Calculated properties

Crystal & Symmetry & Case & Theory & Remark & Result & measured \\
\hline
hexagonal HfSe2 (hafnium selenide) & No. 194 & - & PET-MAD-S 1.6 (machine-learned potential) & doubtful: it includes the strain energy of another functional's geometry & ΔHf -1.33 eV/atom & - \\
rhombohedral CaMgS2 (calcium magnesium sulfide) & No. 166 & (11-20) facet, 5.7 Å slab & DFT-PBEsol & - & E_surf 1.02 J/m^2 & - \\
rhombohedral InScZnO4 (indium scandium zinc oxide) & No. 160 & neutral vacancy on the Zn sublattice (V(Zn)), 49-atom host supercell, chemical potentials taken from the elemental phases & r²SCAN+D3(BJ) & - & defect formation energy 6.56 eV & - \\
Cs2CdF4 & I4/mmm & (001) surface, 22.3 Å film & vdW-DF-cx & doubtful: it includes the strain energy of another functional's geometry & E_surf 0.22 J/m^2 & - \\
hexagonal LiNbO2 (lithium niobium oxide) & No. 194 & (11-20) facet, 5.7 Å slab & DFT-HSE06 & - & computed Eg (direct) 0.669 eV & - \\
trigonal Y2Ge2Te5 & No. 164 & Sn replacing Ge (Sn(Ge)), site fraction 1/8 & optB88-vdW & doubtful: it includes the strain energy of another functional's geometry & substitution energy E_sub -0.33 eV & - \\
orthorhombic SrPbTi2O6 (strontium lead titanium oxide) & No. 25 & neutral interstitial O (O(i)), 30-atom host supercell, chemical potentials taken from the elemental phases & PW91 & doubtful: it includes the strain energy of another functional's geometry & defect formation energy 1.14 eV & - \\
alpha-TiNBr & Pmmn & S substituting for Br, 25% S & PBE+D3(BJ) & doubtful: the moment doesn't fit the electron count, so bands are partly filled on this k-mesh & total magnetic moment per cell 0.520 Bohr magnetons; largest on-site spin moment 0.214 Bohr magnetons & - \\
PdNiGe2 & Pmc21 & (010) surface, 6.0 Å film & optB88-vdW & doubtful: it includes the strain energy of another functional's geometry & E_surf 1.55 J/m^2 & - \\
orthorhombic ZnCdSiO4 & No. 24 & F replacing O (F(O)) (site 2 of 2), site fraction 1/16 & DFT-PBEsol & - & a-axis length 6.703 angstrom; unit cell dimension b 7.254 angstrom; c 7.455 angstrom; mean shortest interatomic distance from the doping site 1.669 angstrom; change in average atomic volume 3.529 % & - \\
W3GeSi5 & Imm2 & - & DFT-PBEsol & doubtful & electronic density of states near the Fermi level (within about 0.2 eV) 0.105 states/eV per atom & - \\
Cd2SnGeO6 & R3 & - & DFT-r2SCAN & - & computed largest spacing between adjacent energy levels near the Fermi level 1.634 eV; computed energy gap between occupied and unoccupied states 1.634 eV & - \\
trigonal ordered Mg0.5Zn0.5O & No. 156 & (11-20) facet, 6.5 Å slab & DFT (LDA) & doubtful: it includes the strain energy of another functional's geometry & E_surf 1.42 J/m^2 & - \\
EuGe2-type CaSi2 & - & (11-20) facet, 5.8 Å slab & DFT-PBEsol & - & WF 4.08 eV & - \\
rhombohedral GaTlSeTe & No. 160 & ultrathin sheet, 1 layer thick & DFT (LDA) & doubtful & electron affinity χ 3.87 eV & - \\
hexagonal ordered Ta0.5Nb0.5C & No. 187 & neutral Ta antisite on the Nb site (Ta(Nb)), 32-atom host supercell, chemical potentials taken from the elemental phases & MACE-MPA-0 (machine-learned potential) & - & defect formation energy -0.23 eV & - \\
orthorhombic CuSe2 (copper selenide) & No. 58 & neutral interstitial Se (Se(i)), 24 atoms/cell & DFT-r2SCAN & - & electronic density of states near the Fermi level (within about 0.4 eV) 0.437 states/eV per atom & - \\
monoclinic In2Al4PAs5 & No. 6 & - & SCAN & doubtful: it includes the strain energy of another functional's geometry & enthalpy of mixing ΔH_mix from the Pm end members In6PAs5 and Al6PAs5 12.86 meV per atom & - \\
hexagonal CsHgSb (cesium mercury antimonide) & No. 194 & Te replacing Sb (Te(Sb)), site fraction 1/8 & PW91 & doubtful: it includes the strain energy of another functional's geometry & substitution energy E_sub -0.48 eV & - \\
rhombohedral In5P3AsSb & No. 160 & - & DFT-PBE & - & Hill shear modulus 15.39 GPa; modulus of elasticity (Hill average) 41.92 GPa; elastic stiffness c11 72.05 GPa; elastic stiffness c12 51.00 GPa; elastic stiffness c13 27.86 GPa; elastic stiffness c33 98.67 GPa & - \\
monoclinic Sc2GaSbSeTe5 & No. 6 & - & PBE+SOC & doubtful: it includes the strain energy of another functional's geometry & enthalpy of mixing ΔH_mix from the Pm end members GaSb3SeTe5 and GaSc3SeTe5 -3.010 meV per atom & - \\
trigonal Ti-Ta compound TiTa2 & No. 164 & (0001) facet, 11.3 Å slab & DFT-PBEsol & - & computed E_gap 0.00 eV & - \\
orthorhombic Pb2HfSnO6 (lead hafnium tin oxide) & No. 38 & N replacing O (N(O)) (site 5 of 5), doped with 16.7% nitrogen & WC & - & total magnetic moment per cell 1 Bohr magnetons; largest on-site spin moment 0.265 Bohr magnetons & - \\
rhombohedral GeSb2Se4 & No. 160 & - & DFT (LDA) & doubtful: the gap is so narrow that the bands may be inverted & direction-averaged hole mass mh (harmonic mean) 0.125 mₑ & - \\
tetragonal CaCdMo2O8 (calcium cadmium molybdenum oxide) & No. 82 & Ta replacing Mo (Ta(Mo)) (site 2 of 2), site fraction 1/4 & DFT-PBEsol & - & total magnetic moment per cell 1 Bohr magnetons; largest on-site spin moment 0.109 Bohr magnetons & - \\
trigonal ordered WS0.5Se1.5 & No. 156 & Bi replacing W (Bi(W)) (next to 3 S and 3 Se), site fraction 1/8 & r²SCAN+D3(BJ) & - & substitution energy E_sub 5.29 eV & - \\
wurtzite CdTe & P63mc & (10-10) surface, 12.1 Å film & PBE0@PBE & - & computed E_gap 2.54 eV & CdTe (P63mc): band gap = 1.47 eV (film, UV-Vis absorption) \\
tetragonal LaRu2P2 (lanthanum ruthenium phosphide) & No. 139 & Sr replacing La (Sr(La)), site fraction 1/5 & DFT-r2SCAN & - & a-axis length 4.027 angstrom; c 11.02 angstrom; average distance from the dopant site to its 16 nearest neighbors 3.347 angstrom; change in average atomic volume 0.614 % & - \\
orthorhombic SrMgF4 (strontium magnesium fluoride) & No. 36 & (0 1 0) facet, 7.4 Å slab & PBE0@PBE & - & computed E_gap 9.21 eV & - \\
trigonal TaMoN2 (tantalum molybdenum nitride) & No. 143 & vanadium replacing Mo (site 2 of 3), site fraction 1/9 & DFT-r2SCAN & - & electronic density of states near the Fermi level (within about 0.4 eV) 0.490 states/eV per atom & - \\
orthorhombic AlIn2P2Sb & No. 44 & (0 1 0) facet, 6.4 Å slab & DFT-HSE06 & - & electron affinity χ 4.56 eV & - \\
trigonal Ge2InSbTe5 & No. 156 & As replacing Te (As(Te)) (site 3 of 5), site fraction 1/20 & r²SCAN+rVV10 & - & a-axis length 4.192 angstrom; c 17.36 angstrom; average distance from the dopant site to its 6 nearest neighbors 2.967 angstrom; change in average atomic volume -1.192 % & - \\